## HfMoWC2 [R3m, No. 160]
MACE-MPA-0 (machine-learned potential) results
elastic tensor component C44: 80.20 GPa
Voigt-Reuss-Hill Poisson ratio ν_VRH: 0.334
vL (polycrystal): 5.612 km/s
speed of sound (shear waves, polycrystal): 2.801 km/s
Debye characteristic temperature from elastic data: 402.8 K

## VFeBi [F-43m, No. 216]
DFT-PBEsol results
elastic tensor component C44: 12.50 GPa
Voigt-Reuss-Hill Poisson ratio ν_VRH: 0.411
vL (polycrystal): 4.338 km/s
speed of sound (shear waves, polycrystal): 1.684 km/s
Debye characteristic temperature from elastic data: 222.2 K

## lutetium dihydride [Fm-3m, No. 225], keeping the LaH2 lattice
DFT-PBE results
elastic tensor component C44: 18.81 GPa
Voigt-Reuss-Hill Poisson ratio ν_VRH: 0.022
vL (polycrystal): 2.629 km/s
speed of sound (shear waves, polycrystal): 1.838 km/s
Debye characteristic temperature from elastic data: 240.5 K

## delafossite copper indium oxide
PET-OMAD-S (machine-learned potential) results
elastic tensor component C44: 13.15 GPa
Voigt-Reuss-Hill Poisson ratio ν_VRH: 0.385
vL (polycrystal): 5.246 km/s
speed of sound (shear waves, polycrystal): 2.268 km/s
Debye characteristic temperature from elastic data: 319.1 K

## ScYN2 [P4/nmm]
MACE-MPA-0 (machine-learned potential) results
elastic tensor component C44: 140.3 GPa
Voigt-Reuss-Hill Poisson ratio ν_VRH: 0.195
vL (polycrystal): 8.427 km/s
speed of sound (shear waves, polycrystal): 5.189 km/s
Debye characteristic temperature from elastic data: 720.0 K

## WSi [Pm-3m, No. 221]
DFT-PBEsol results
elastic tensor component C44: 99.18 GPa
Voigt-Reuss-Hill Poisson ratio ν_VRH: 0.382
vL (polycrystal): 5.143 km/s
speed of sound (shear waves, polycrystal): 2.244 km/s
Debye characteristic temperature from elastic data: 313.7 K

## zinc-blende cadmium telluride, pressurized to 3 GPa
DFT-PBEsol results
elastic tensor component C44: 18.35 GPa
Voigt-Reuss-Hill Poisson ratio ν_VRH: 0.394
vL (polycrystal): 3.416 km/s
speed of sound (shear waves, polycrystal): 1.428 km/s
Debye characteristic temperature from elastic data: 151.3 K
experimental value: CdTe (F-43m) at ambient pressure: C44 = 20.44 GPa (single crystal, 293 K, ultrasonic), Poisson's ratio = 0.4, longitudinal speed of sound = 3.08 km/s, Debye temperature = 161 K (calorimetric, low-temperature heat capacity); CdTe (zincblende, F-43m) at ambient pressure: transverse speed of sound = 1.7 km/s (300 K)

## ThCr2Si2-type ScCo2Si2
PET-OMAD-S (machine-learned potential) results
elastic tensor component C44: 98.48 GPa
Voigt-Reuss-Hill Poisson ratio ν_VRH: 0.256
vL (polycrystal): 7.241 km/s
speed of sound (shear waves, polycrystal): 4.146 km/s
Debye characteristic temperature from elastic data: 579.8 K

## β-CoGa
DFT-PBE results
elastic tensor component C44: 106.8 GPa
Voigt-Reuss-Hill Poisson ratio ν_VRH: 0.334
vL (polycrystal): 5.457 km/s
speed of sound (shear waves, polycrystal): 2.724 km/s
Debye characteristic temperature from elastic data: 397.7 K

## ScNi [Pm-3m, No. 221], pressurized to 4 GPa
DFT-PBEsol results
elastic tensor component C44: 57.17 GPa
Voigt-Reuss-Hill Poisson ratio ν_VRH: 0.324
vL (polycrystal): 5.963 km/s
speed of sound (shear waves, polycrystal): 3.046 km/s
Debye characteristic temperature from elastic data: 414.0 K

## TiWC [P3m1, No. 156]
PET-OMat-S (machine-learned potential) results
elastic tensor component C44: 87.91 GPa
Voigt-Reuss-Hill Poisson ratio ν_VRH: 0.290
vL (polycrystal): 5.881 km/s
speed of sound (shear waves, polycrystal): 3.196 km/s
Debye characteristic temperature from elastic data: 455.4 K

## Heusler ScCu2Al
DFT (LDA) results
elastic tensor component C44: 78.63 GPa
Voigt-Reuss-Hill Poisson ratio ν_VRH: 0.306
vL (polycrystal): 5.892 km/s
speed of sound (shear waves, polycrystal): 3.117 km/s
Debye characteristic temperature from elastic data: 431.3 K

## CuAu-ordered GaAs0.5P0.5
PET-OMAD-S (machine-learned potential) results
elastic tensor component C44: 53.42 GPa
Voigt-Reuss-Hill Poisson ratio ν_VRH: 0.261
theoretical Vickers hardness (Hv, empirical model): 6.146 GPa
vL (polycrystal): 5.139 km/s
speed of sound (shear waves, polycrystal): 2.922 km/s
Debye characteristic temperature from elastic data: 348.5 K

## beta-sodium azide
DFT (LDA) results
elastic tensor component C44: -13.79 GPa

## beryllium [P63/mmc, No. 194]
PET-OMAD-S (machine-learned potential) results
elastic tensor component C44: 147.9 GPa
Voigt-Reuss-Hill Poisson ratio ν_VRH: 0.092
vL (polycrystal): 12.47 km/s
speed of sound (shear waves, polycrystal): 8.359 km/s
Debye characteristic temperature from elastic data: 1370 K
experimental value: C44 = 154.9 GPa (hexagonal, single crystal), Poisson's ratio = 0.032 (polycrystal, 295 K), longitudinal speed of sound = 12.89 km/s (polycrystal, 295 K), transverse speed of sound = 8880 m/s (293 K), Debye temperature = 1460 K

## HfTiC2 [P4/nmm]
MACE-MPA-0 (machine-learned potential) results
elastic tensor component C44: 170.8 GPa
Voigt-Reuss-Hill Poisson ratio ν_VRH: 0.192
vL (polycrystal): 7.441 km/s
speed of sound (shear waves, polycrystal): 4.594 km/s
Debye characteristic temperature from elastic data: 667.3 K

## AlB2-type yttrium diboride [P6/mmm, No. 191]
PET-OMAD-S (machine-learned potential) results
elastic tensor component C44: 153.9 GPa
Voigt-Reuss-Hill Poisson ratio ν_VRH: 0.152
vL (polycrystal): 8.107 km/s
speed of sound (shear waves, polycrystal): 5.195 km/s
Debye characteristic temperature from elastic data: 745.6 K

## hexagonal close-packed lutetium
PET-OMAD-S (machine-learned potential) results
elastic tensor component C44: 22.02 GPa
Voigt-Reuss-Hill Poisson ratio ν_VRH: 0.260
vL (polycrystal): 2.792 km/s
speed of sound (shear waves, polycrystal): 1.590 km/s
Debye characteristic temperature from elastic data: 175.3 K
experimental value: C44 = 26.8 GPa (single crystal), Poisson's ratio = 0.261 (hcp, 300 K), longitudinal speed of sound = 2.765 km/s (293 K), transverse speed of sound = 1.574 km/s (293 K), Debye temperature = 185 K (from elastic constants, at 0 K)

## HfWVC2 [R3m, No. 160]
SevenNet-0 (machine-learned potential) results
elastic tensor component C44: 82.01 GPa
Voigt-Reuss-Hill Poisson ratio ν_VRH: 0.361
vL (polycrystal): 5.635 km/s
speed of sound (shear waves, polycrystal): 2.628 km/s
Debye characteristic temperature from elastic data: 382.3 K

## fluorite-type cobalt disilicide [Fm-3m, No. 225]
DFT-PBEsol results
elastic tensor component C44: 93.05 GPa
Voigt-Reuss-Hill Poisson ratio ν_VRH: 0.334
vL (polycrystal): 7.568 km/s
speed of sound (shear waves, polycrystal): 3.782 km/s
Debye characteristic temperature from elastic data: 544.4 K
experimental value: C44 = 84 GPa (single crystal, 298 K, ultrasonic), Debye temperature = 520 K (calorimetric, low-temperature specific heat)

## MgLiBi [F-43m, No. 216]
DFT-PBEsol results
elastic tensor component C44: 23.78 GPa
Voigt-Reuss-Hill Poisson ratio ν_VRH: 0.305
vL (polycrystal): 3.166 km/s
speed of sound (shear waves, polycrystal): 1.678 km/s
Debye characteristic temperature from elastic data: 197.5 K

## CdZnTe2 [P3m1]
PET-OMAD-S (machine-learned potential) results
elastic tensor component C44: 15.22 GPa
Voigt-Reuss-Hill Poisson ratio ν_VRH: 0.323
vL (polycrystal): 3.376 km/s
speed of sound (shear waves, polycrystal): 1.727 km/s
Debye characteristic temperature from elastic data: 183.2 K

## Ta2Ag [P-3m1, No. 164]
PET-OMat-S (machine-learned potential) results
elastic tensor component C44: 30.58 GPa
Voigt-Reuss-Hill Poisson ratio ν_VRH: 0.392
vL (polycrystal): 3.829 km/s
speed of sound (shear waves, polycrystal): 1.617 km/s
Debye characteristic temperature from elastic data: 207.0 K

## rock-salt CsF [Fm-3m], at 2 GPa
DFT-PBEsol results
elastic tensor component C44: 6.51 GPa
Voigt-Reuss-Hill Poisson ratio ν_VRH: 0.350
vL (polycrystal): 3.204 km/s
speed of sound (shear waves, polycrystal): 1.540 km/s
Debye characteristic temperature from elastic data: 176.8 K
experimental value: CsF (Fm-3m) at ambient pressure: Debye temperature = 245 K (from measurements near half the Debye temperature); CsF (NaCl structure, Fm-3m) at ambient pressure: Poisson's ratio = 0.323 (polycrystal, 298 K, Voigt-Reuss-Hill average of single-crystal constants, from single-crystal elastic constants); CsF (rocksalt, Fm-3m) at ambient pressure: C44 = 7.58 GPa

## zinc-blende InP [F-43m]
DFT (LDA) results
elastic tensor component C44: 45.60 GPa
Voigt-Reuss-Hill Poisson ratio ν_VRH: 0.294
theoretical Vickers hardness (Hv, empirical model): 5.121 GPa
vL (polycrystal): 4.882 km/s
speed of sound (shear waves, polycrystal): 2.637 km/s
Debye characteristic temperature from elastic data: 300.4 K
experimental value: C44 = 46 GPa, Poisson's ratio = 0.292 (isotropic average of measured elastic constants), Knoop hardness = 535 kgf/mm² (zincblende, 300 K), longitudinal speed of sound = 5.16 km/s, transverse speed of sound = 3.1 km/s (zincblende, 300 K), Debye temperature = 420 K (cubic, 300 K)

## B2AlP2As [P3m1, No. 156]
MACE-MPA-0 (machine-learned potential) results
remark: doubtful: it relaxed to a cell whose proportions differ from the given one's by over 8%
elastic tensor component C44: 25.05 GPa
Voigt-Reuss-Hill Poisson ratio ν_VRH: 0.349
theoretical Vickers hardness (Hv, empirical model): 4.642 GPa
vL (polycrystal): 6.130 km/s
speed of sound (shear waves, polycrystal): 2.953 km/s
Debye characteristic temperature from elastic data: 404.7 K

## AlB2-type niobium diboride [P6/mmm, No. 191], pressurized to 6 GPa
PET-OMAD-S (machine-learned potential) results
elastic tensor component C44: 236.7 GPa
Voigt-Reuss-Hill Poisson ratio ν_VRH: 0.190
vL (polycrystal): 8.634 km/s
speed of sound (shear waves, polycrystal): 5.343 km/s
Debye characteristic temperature from elastic data: 846.6 K
experimental value: NbB2 (P6/mmm) at ambient pressure: Debye temperature = 846 K (polycrystal, calorimetric, low-temperature specific heat)

## HfNbC2 [P-6m2, No. 187]
PET-OMAD-S (machine-learned potential) results
elastic tensor component C44: 14.58 GPa
Voigt-Reuss-Hill Poisson ratio ν_VRH: 0.367

## Ti2CuGa [I4/mmm, No. 139]
MACE-MPA-0 (machine-learned potential) results
elastic tensor component C44: 89.60 GPa
Voigt-Reuss-Hill Poisson ratio ν_VRH: 0.313
vL (polycrystal): 5.219 km/s
speed of sound (shear waves, polycrystal): 2.725 km/s
Debye characteristic temperature from elastic data: 366.7 K

## ordered Si0.5Sn0.5 [P-6m2, No. 187]
DFT-PBEsol results
elastic tensor component C44: 27.37 GPa
Voigt-Reuss-Hill Poisson ratio ν_VRH: 0.249
theoretical Vickers hardness (Hv, empirical model): 5.609 GPa
vL (polycrystal): 4.948 km/s
speed of sound (shear waves, polycrystal): 2.860 km/s
Debye characteristic temperature from elastic data: 315.7 K

## cubic cadmium fluoride
DFT-PBEsol results
elastic tensor component C44: 21.69 GPa
Voigt-Reuss-Hill Poisson ratio ν_VRH: 0.368
vL (polycrystal): 4.887 km/s
speed of sound (shear waves, polycrystal): 2.231 km/s
Debye characteristic temperature from elastic data: 317.7 K
experimental value: C44 = 22 GPa (fluorite, single crystal, 295 K), Poisson's ratio = 0.36 (fluorite, 295 K, Hill average of single-crystal constants, ultrasonic pulse), longitudinal speed of sound = 4.829 km/s (fluorite, 295 K, Hill average of single-crystal constants, ultrasonic pulse), transverse speed of sound = 2.26 km/s (fluorite, 295 K, Hill average of single-crystal constants, ultrasonic pulse), Debye temperature = 328 K

## GaYN2 [P-4m2, No. 115]
PET-OMAD-S (machine-learned potential) results
elastic tensor component C44: 13.72 GPa
Voigt-Reuss-Hill Poisson ratio ν_VRH: 0.397
vL (polycrystal): 5.726 km/s
speed of sound (shear waves, polycrystal): 2.367 km/s
Debye characteristic temperature from elastic data: 327.6 K